HLE17 run on Ba3SnN (Pm-3m) finished: D(E) averaged from about 0.4 eV below to about 0.4 eV above EF = 1.259 states/eV per atom
r2SCAN meta-GGA run on PtPd6Ag (Fm-3m), Fe substituting for Pd, 1 in 24 finished: spin polarisation in the vicinity of the Fermi level = -22.42 %, largest local spin magnetic moment μ_spin = 3.637 μB
HSE06 hybrid DFT run on VHfTaO6 (P42nm), (100) surface, 4.7 Å film finished: ionization potential (IP) = 6.36 eV
optB88-vdW run on SrPd4In6 (I-42m), substitutional silver on the palladium site, 1 in 12 (remark: doubtful: it includes the strain energy of another functional's geometry) finished: substitutional energy = 0.96 eV
r²SCAN+rVV10 run on cinnabar mercuric telluride, substitutional iron on the mercury site, 1 in 12 finished: calculated maximum gap around the Fermi energy = 0.445 eV, calculated energy gap between occupied and unoccupied states = 0.445 eV; vs measured: undoped HgTe (F-43m): band gap = 0.0 eV (300 K)
DFT (PBEsol) run on SrSiV2O8 (P-3) finished: mean atomic volume = 13.3 Å³ per atom
mBEEF run on Ca3InO (Pm-3m) finished: D(E) averaged from about 0.4 eV below to about 0.4 eV above EF = 0.511 states/eV per atom
DFT (PBEsol) run on Rh2Ga2Ge(10-10) surface (P-3m1), 14.3 Å film finished: surface energy = 1.64 J/m2
r2SCAN meta-GGA run on Ti2RuAu (P4/mmm), (110) surface, 6.4 Å film finished: avg. NN distance rNN = 2.617 Å, slab thickness between the outermost nuclei = 4.360 Å, min. internuclear distance = 2.520 Å
r2SCAN meta-GGA run on Sc4FeRh3(100) surface (I4/mmm), 11.2 Å film (remark: doubtful: the cell isn't fully relaxed) finished: total magnetic moment per atom = 0.20 μB/atom
HISS run on dhcp iron monohydride(11-20) surface (P6_3/mmc), 6.5 Å film (remark: doubtful: it includes the strain energy of another functional's geometry) finished: surface energy = 1.07 J/m2
HSE06 hybrid DFT run on cadmium metastannate(11-20) surface (R3c), 11.1 Å film finished: calculated Eg (direct) = 2.228 eV; vs measured: bulk CdSnO3 (Pnma): band gap = 3.0 eV (powder)
r2SCAN meta-GGA run on iridium sesquisulfide (Pbcn) finished: calculated maximum gap around the Fermi energy = 1.077 eV, calculated energy gap between occupied and unoccupied states = 1.077 eV
PET-OMAD-S (machine-learned potential) run on Au3InSb2 (I4/mmm) finished: ΔHf = -0.04 eV/atom
r2SCAN meta-GGA run on Pt2AuZn7 (P3m1), substitutional cobalt on the platinum site (8-fold site), 1 in 6 finished: cell parameter a = 4.265 Å, unit-cell edge length c = 10.18 Å, average nearest-neighbor distance at the 8-coordinate dopant site = 2.446 Å, change in average atomic volume = -1.324 %
SOGGA run on NbAu2Zn3(101) surface (P4/mmm), 11.1 Å film (remark: doubtful: it includes the strain energy of another functional's geometry) finished: surface energy = 1.64 J/m2